Computed values

| compound | space group | functional | volume [Å³ per atom] | observed |
|---|---|---|---|---|
| SnGe | P63mc | DFT-PBEsol | 28.5 | - |
| CsCl-type LiAg | Pm-3m | PET-OMAD-S (machine-learned potential) | 15.0 | volume = 15.90 Å³/atom (diffraction) |
| fcc Cu | - | PET-OMAD-S (machine-learned potential) | 11.3 | volume = 11.58 Å³/atom (diffraction) |
| trigonal Ti2C | R-3m | MACE-MPA-0 (machine-learned potential) | 13.2 | - |
| Li2Ga2Se3S | Cm | DFT-PBEsol | 22.2 | - |
| BaSrBiCl (barium strontium bismuth chloride) | P4/mmm | DFT-PBEsol | 36.6 | - |
| Si2CGe | P63mc | DFT-PBEsol | 15.2 | - |
| Cd5S4Te | I-4m2 | AM05 | 27.2 | - |
| TiGeO4 | P63mc | DFT (LDA) | 21.8 | - |
| In3AlO6 (indium aluminum oxide) | R3 | DFT-PBEsol | 11.6 | - |
| SnGeSe2 | Cm | DFT-PBE | 26.4 | - |
| Hf2MoWO10 (hafnium molybdenum tungsten oxide) | Cm | SevenNet-l3i5 (machine-learned potential) | 14.3 | - |
| MgZnO2 (magnesium zinc oxide) | R3m | SevenNet-l3i5 (machine-learned potential) | 12.3 | - |
| intermetallic TaAl | R-3m | DFT-PBE | 17.3 | - |
| intermetallic AgInCuSn | Pmn21 | DFT-PBEsol | 19.8 | - |
| MnP-type ZrTe | Pnma | rVV10 | 25.5 | volume = 24.20 Å³/atom (293 K, diffraction) |